Computed values

MACE-MPA-0 (machine-learned potential) gives CaO$_6$PdSb$_2$ (#146) a cell volume per atom of 15.2 Å³/atom.
PBEsol predicts that Cd2ZnTe3 (P3m1) has a cell volume per atom of 32.0 Å³/atom.
r2SCAN predicts that Mg$_4$PbSeTe$_4$ (#139) has a cell volume per atom of 27.0 Å³/atom.
Measurements on KSi (P-43n) find a volume of 31.40 Å³/atom (293 K, diffraction). r2SCAN+D4 predicts that KSi (#156) has a cell volume per atom of 33.9 Å³/atom.
PBEsol gives Be$_4$HgS$_5$ (#119) (under uniaxial strain of -1% in the [110] direction) a cell volume per atom of 15.9 Å³/atom.
PBEsol gives NiRuTiZn (#47) a cell volume per atom of 12.8 Å³/atom.
As measured, AgInTe2 (I-42d) has a volume of 33.02 Å³/atom (diffraction). MACE-MPA-0 (machine-learned potential) gives AgInTe$_2$ (#156) a cell volume per atom of 35.2 Å³/atom.
HSE06 predicts that ordered Zr$_2$In$_{0.5}$Ga$_{0.5}$ (#12) has a cell volume per atom of 21.4 Å³/atom.
PBEsol gives BiSbSc$_2$ (#194) ((0001)-plane biaxial strain: +0.5%) a cell volume per atom of 25.7 Å³/atom.
Experiment gives Ba2GeSe4 (P21/m) a volume of 30.72 Å³/atom (diffraction). PBEsol+D3(BJ) predicts that Ba$_2$GeSe$_4$ (#40) has a cell volume per atom of 29.6 Å³/atom.
HISS gives Heusler InMgPd$_2$ a cell volume per atom of 16.6 Å³/atom.
HSE06 predicts that AuFe$_4$Hf (#216) has a cell volume per atom of 14.6 Å³/atom.